When NiFe2O4 (cubic, Fd-3m) is measured, the formation enthalpy is -1077 kJ/mol, or -1.595 eV/atom. Within r2SCAN+D3, inverse spinel NiFe2O4 [Imma] (remark: D3 may have made this false) is found to have an energy of formation of -1.60 eV/atom.

As measured, Mn3 O4 (I41/amd) has a highest zone-centre phonon of 660 cm⁻¹ (tetragonal spinel, single crystal, 300 K, Raman scattering). Within r2SCAN+rVV10, Mn3 O4 [I41/amd] (remark: without LO-TO splitting) is found to have a top optical phonon of 632 cm-1.

Within LDA, chalcopyrite CuGaS2 (remark: the highest polar mode's) is found to have a TO phonon at Γ of 367 cm⁻¹.

scheelite-type PbMoO4 (r²SCAN-relaxed geometry) was studied in B3LYP, where its calculated band gap equals 4.16 eV.